Formula, Symmetry, System, Functional, Remark, Result, experimental value
silver gold aluminum oxide (AgAuAl2O4), P-6m2, "neutral V(Au) defect, 32-atom supercell, referenced to the pure elements", SOGGA, -, formation energy 0.28 eV, -
Ti-Ru-Ni-Al compound Ti2RuNi2Al5, P4/mmm, "(110) surface plane, d_slab = 4.1 Å", GGA-PBEsol, -, work function 4.40 eV, -
lanthanum iridium boride (LaIr4B4), P42/n, "neutral V(B) defect, 36-atom supercell, referenced to the pure elements", r²SCAN, -, formation energy 1.42 eV, -
SiSTe, P21/c, "2D sheet, 2 layers thick", HSE06+D3, -, mean distance to the nearest neighbour 2.256 Å; height between the outermost atoms 10.85 Å; mean spacing of the layers 6.978 Å, -
U-Hg compound UHg2, P6/mmm, "(11-20) surface plane, d_slab = 10.1 Å", MS-B86bl, -, work function 3.86 eV, -
Mg14CuAl, P-6m2, "neutral Al-on-Mg antisite (next to 2 Cu and 10 Mg), 48-atom cell", HISS, doubtful, density of states within about 0.4 eV of the Fermi level 0.282 states/eV per atom, -
ScCu5Ga6Si, Cm, close pair, r²SCAN, -, lattice constant a 9.753 Å; lattice constant b 8.734 Å; lattice constant c 9.734 Å; shortest distance between the two Si atoms 2.466 Å, -
SrUO4, R-3m, "Cl substituting for O (10-fold site), 1 in 16", GGA-PBEsol, -, lattice constant a 4.057 Å; lattice constant c 18.18 Å; mean distance from the doped site to its 10 nearest neighbours 2.699 Å; change in volume per atom 6.974 %, -
LaFeGe3, I4mm, -, GGA-PBEsol, -, volume 18.3 Å³ per atom, "volume = 19.01 Å³/atom (295 K, diffraction)"
AlB2-type CrB2, -, -, AM05, -, density of states within about 0.4 eV of the Fermi level 0.748 states/eV per atom; spin polarisation near the Fermi level 43.47 %; largest spin moment on one atom 1.109 μB, "ordered moment = 0.5 μB (hexagonal C32 (AlB2-type), single crystal, for Cr, neutron scattering)"
orthorhombic perovskite LaGaO3, -, "Se(Ga) defect, 1 out of 8", r²SCAN, -, net spin moment of the cell 1 μB; largest spin moment on one atom 0.318 μB, -
BeAg2SiTe4, I-4, -, LAK, -, hole mass (harmonic mean over directions) 0.307 m_e; median energy of the optical transitions 4.301 eV, -
gadolinium lanthanum oxide (GdLa2O3), P-3m1, "(10-10) surface plane, d_slab = 6.1 Å", HSE, -, work function 3.12 eV, -
Hf-Ni-Zn-In compound Hf2Ni4ZnIn, P-3m1, -, MACE-MPA-0 (machine-learned potential), -, elastic constant C44 52.23 GPa; Poisson's ratio (Hill average) 0.330; longitudinal speed of sound in a polycrystal 4.573 km/s; transverse speed of sound in a polycrystal 2.303 km/s; elastic Debye temperature 310.1 K, -
lanthanum nickel gold germanide (La2NiAu3Ge4), P-4m2, "neutral V(Ge) defect (site 2 of 3), 30-atom supercell, referenced to the pure elements", GGA-PBEsol, -, formation energy 0.73 eV, -
NiAu2, I4/mmm, "(110) surface, 10.0 Å film", MACE-MPA-0 (machine-learned potential), -, surface energy 1.14 J/m², -